Computed values

According to HSE06, MgZn3S4 in P-43m has a computed smallest direct band-gap energy Eg,dir of 3.62 eV. Experiment gives Zn0.75Mg0.25S (alloy, P63mc) a band gap of 3.95 eV (film, 300 K, optical transmission).
At the HSE06 level, ilmenite-type CaSnO3 shows a computed smallest direct band-gap energy Eg,dir of 5.13 eV, a ρ_calc of 5.14 g/cm3 and an E_compound − E_competing phases of -10 meV/atom. Experimentally, CaSnO3 (perovskite type, Pnma) has a density of 5.572 g/cm³ (X-ray cell volume).
At the HSE06 level, CaAl2SiN4 in I-42m shows a computed smallest direct band-gap energy Eg,dir of 4.89 eV, a ρ_calc of 3.33 g/cm3 and an E_compound − E_competing phases of 173 meV/atom.
At the HSE06 level, Rb6SeI4 in R-3c shows a computed smallest direct band-gap energy Eg,dir of 2.53 eV.
At the HSE06 level, Zn4Se3S in I-42m shows a computed smallest direct band-gap energy Eg,dir of 2.68 eV.
At the HSE06 level, orthorhombic PbO shows a computed smallest direct band-gap energy Eg,dir of 3.26 eV and a computed Eg (with SOC) of 2.85 eV. Measurements on PbO (Pbcm) find a band gap of 2.8 eV (massicot (β), approximate value). Measurements on PbO (P4/nmm) find a smallest direct gap of 2.84 eV (300 K, optical absorption).
According to HSE06, CaPt3O6 in Cmmm has a computed smallest direct band-gap energy Eg,dir of 1.11 eV and a computed Eg (with SOC) of 1.03 eV.
According to HSE06, ScSeS in P-1 has a computed smallest direct band-gap energy Eg,dir of 1.99 eV.
According to HSE06, RbAgO in I4/mmm has a computed smallest direct band-gap energy Eg,dir of 2.79 eV, a computed Eg (with SOC) of 2.76 eV, a ρ_calc of 4.63 g/cm3 and an E_compound − E_competing phases of -91 meV/atom.
At the HSE06 level, monoclinic Cu2SiS3 shows a computed smallest direct band-gap energy Eg,dir of 2.52 eV, a ρ_calc of 3.90 g/cm3 and an E_compound − E_competing phases of -28 meV/atom. In the lab, it shows a band gap of 2.56 eV (powder) and a density of 3.63 g/cm³ (low-temperature).
According to r²SCAN+U, Ca2BiCrO6 in P21/c has a computed smallest direct band-gap energy Eg,dir of 1.38 eV.
According to HSE06, Ge3TeSe2 in C2/m has a computed smallest direct band-gap energy Eg,dir of 0.33 eV and a computed Eg (with SOC) of 0.09 eV.
According to HSE06, InAsTe3 in P21/m has a computed smallest direct band-gap energy Eg,dir of 0.33 eV, a computed Eg (with SOC) of 0.32 eV, a ρ_calc of 4.98 g/cm3 and an E_compound − E_competing phases of 85 meV/atom.
According to HSE06, NaAlTe3 in P21/c has a computed smallest direct band-gap energy Eg,dir of 1.68 eV and a computed Eg (with SOC) of 1.62 eV.
According to HSE06, Na3SiTe3 in P21/c has a computed smallest direct band-gap energy Eg,dir of 2.75 eV and a computed Eg (with SOC) of 2.65 eV.
At the r²SCAN level, GaAl2P3 in Pmn21 shows a computed smallest direct band-gap energy Eg,dir of 1.84 eV.
At the r²SCAN level, Ba2ZnWO6 in Fm-3m shows a computed smallest direct band-gap energy Eg,dir of 3.54 eV.
At the HSE06 level, Mg3TiO2(BO3)2 in P21/m shows a computed smallest direct band-gap energy Eg,dir of 1.63 eV.
According to HSE06, Y2Te4O11 in C2/c has a computed smallest direct band-gap energy Eg,dir of 4.82 eV, a computed Eg (with SOC) of 4.70 eV, a ρ_calc of 5.75 g/cm3 and an E_compound − E_competing phases of -2 meV/atom.
According to r²SCAN+rVV10, ZrAuIn in F-43m has a computed smallest direct band-gap energy Eg,dir of 0.76 eV.
According to HSE06, Ag2Al2SeS3 in C2 has a computed smallest direct band-gap energy Eg,dir of 2.95 eV.
At the HSE06 level, SrZnFe(PO4)2 in P-1 shows a computed smallest direct band-gap energy Eg,dir of 3.79 eV, a ρ_calc of 4.20 g/cm3 and an E_compound − E_competing phases of 22 meV/atom.
At the HSE06 level, LuTa3O9 in P21/m shows a computed smallest direct band-gap energy Eg,dir of 5.10 eV and a computed Eg (with SOC) of 4.92 eV.
According to HSE06, Ca3Ga2S6 in R-3m has a computed smallest direct band-gap energy Eg,dir of 1.73 eV.
According to HSE06, KCuTe3 in C2/c (no spin) has a computed smallest direct band-gap energy Eg,dir of 0.99 eV and a ρ_calc of 4.65 g/cm3.
According to HSE06+D3, KCdCl3 in Pnma has a computed smallest direct band-gap energy Eg,dir of 5.28 eV, a computed Eg (with SOC) of 5.10 eV, a ρ_calc of 3.45 g/cm3 and an E_compound − E_competing phases of -31 meV/atom. As measured, KCdCl3 (Pnma) has a density of 3.33 g/cm³ (E24).
According to HSE06, Bi4O7 in P-1 has a computed smallest direct band-gap energy Eg,dir of 2.32 eV. In the lab, it shows a band gap of 1.82 eV (powder, UV-vis diffuse reflectance).
At the r²SCAN level, CaGe4O9 in P321 shows a computed smallest direct band-gap energy Eg,dir of 4.03 eV.
At the HSE06 level, Zn5TeSe4 in I-4 shows a computed smallest direct band-gap energy Eg,dir of 2.32 eV and a computed Eg (with SOC) of 2.13 eV.
According to HSE06, BiCuPtS3 in P212121 has a computed smallest direct band-gap energy Eg,dir of 1.33 eV and a computed Eg (with SOC) of 0.95 eV.
According to HSE06, Rb3InSb2 in Ibam has a computed smallest direct band-gap energy Eg,dir of 1.24 eV.
According to HSE06, NaGe2N3 in Cmc21 has a computed smallest direct band-gap energy Eg,dir of 4.19 eV and a computed Eg (with SOC) of 4.07 eV.